First-principles data

Q: What does DFT-PBEsol give for wurtzite manganese(II) oxide (magnetic moments reversed on every other (11-20) plane)?
A: The magnetic moment is 0.00 μB/atom.

Task: estimate the DFT-PBE result for hexagonal Mn2Rh3C4 (space group No. 194).
Answer: volume 9.8 Å³/atom

Experiment gives unstrained NiAl (Pm-3m) a volume of 11.96 Å³/atom (diffraction).
Task: estimate the DFT-PBEsol result for B2 nickel monoaluminide (+3.6% uniaxial deformation along [001]).
Answer: volume 11.8 Å³/atom

Q: What does SevenNet-l3i5 (machine-learned potential) give for orthorhombic HfTi3O8 (space group No. 21) (+0.75% uniaxial deformation along [100])?
A: The energy relative to the unstrained cell is 0.295 meV/atom and the uniaxial stress, positive in tension is 1.030 GPa.

Experiment gives unstrained HfO2 (monoclinic, P21/c) a band gap of 5.7 eV.
Q: What does DFT-PBE give for tetragonal hafnium oxide (space group No. 141) (using the TiO2 cell parameters)?
A: The calculated band gap is 4.53 eV.

Q: What does DFT (LDA) give for orthorhombic NbTi3C2Si2 (space group No. 25) ((010) in-plane biaxial strain of +1%)?
A: The density of states within about 0.2 eV of the Fermi level is 0.692 states/eV per atom.

Q: What does DFT-PBEsol give for monoclinic HfTi7Si8 (space group No. 6) (remark: doubtful: it includes the strain energy of another functional's geometry)?
A: The formation energy is -0.85 eV/atom.

Task: estimate the PET-OMAD-S (machine-learned potential) result for Ni6GeSi (space group P4/mmm) (-2% biaxial strain in the (001) plane).
Answer: energy relative to the unstrained cell 9.349 meV/atom and mean in-plane stress, positive in tension -7.343 GPa

Q: What does DFT-r2SCAN give for trigonal Ge3C (space group No. 156) ((0001) in-plane biaxial strain of +1.6%)?
A: The density of states within about 0.2 eV of the Fermi level is 0.115 states/eV per atom, the energy relative to the unstrained cell is 5.812 meV/atom and the mean in-plane stress, positive in tension is 3.343 GPa.

Q: What does DFT-PBEsol give for monoclinic InGa3O6 (space group No. 8) (at 4.5 GPa) (remark: doubtful)?
A: The hole mass (harmonic mean over directions) is 0.840 m_e.

Task: estimate the DFT-PBE result for monoclinic Pt4SiGe3 (space group No. 6) ((001) in-plane biaxial strain of -2.4%).
Answer: volume 18.2 Å³/atom

Task: estimate the DFT-PBEsol result for pyrite-type CdSe2 (space group No. 205).
Answer: calculated smallest direct gap 0.747 eV

In experiments on Mg2SiO4 (Pnma), the volume is 10.37 Å³/atom (298 K, diffraction).
Task: estimate the DFT-r2SCAN result for Mg2SiO4 (space group P-3m1).
Answer: volume 10.4 Å³/atom

Task: estimate the DFT-PBEsol result for TlAuO (space group Cmme) (remark: without LO-TO splitting).
Answer: highest zone-center phonon 613 cm-1

Task: estimate the DFT-PBE result for tetragonal Cu2GePAs (space group No. 99).
Answer: formation energy 0.15 eV/atom

Q: What does DFT-r2SCAN give for tetragonal LaRhGe3 (space group No. 107) ((001) in-plane biaxial strain of -1%)?
A: The strain normal to the (001) plane is 0.861 %.

Task: estimate the DFT-PBEsol result for a freestanding sheet of antimony telluride (in-plane εxx = εyy = +1.5%).
Answer: energy relative to the unstrained cell 2.897 meV/atom and mean in-plane stress, positive in tension 1.133 N/m

Q: What does MACE-MPA-0 (machine-learned potential) give for Zn2InAl3O8 (space group Cm)?
A: The volume is 10.8 Å³/atom.

Task: estimate the HSE06@PBE result for tetragonal hafnium germanate (space group No. 88).
Answer: calculated smallest direct gap 5.940 eV

Task: estimate the HSE06@PBE result for a sheet of Bi4Te3Se3 (+0.75% biaxial strain in its plane).
Answer: calculated band gap 1.25 eV

Task: estimate the PBEsol+D3 result for trigonal In5AlN6 (space group No. 156) ((0001) in-plane biaxial strain of -0.75%).
Answer: energy relative to the unstrained cell 1.300 meV/atom and mean in-plane stress, positive in tension -1.856 GPa

Task: estimate the DFT-PBE result for tetragonal HfCd (space group No. 129) (using the TiCd cell parameters).
Answer: density of states within about 0.2 eV of the Fermi level 0.474 states/eV per atom, mean Fermi velocity 5.315 10⁵ m/s, Drude plasma energy (mean over directions) 5.147 eV, Drude plasma energy (in the basal plane) 5.467 eV, Drude plasma energy (along c) 4.439 eV and resistivity times mean free path, ρλ (mean over directions) 13.26 10⁻¹⁶ Ω m²

Q: What does DFT-PBE give for tetragonal Mn6InGaC2 (space group No. 123)?
A: The formation energy is -0.07 eV/atom.

Task: estimate the LDA (VWN) result for CrSnTe3 (space group R-3).
Answer: largest spin moment on one atom 3.009 μB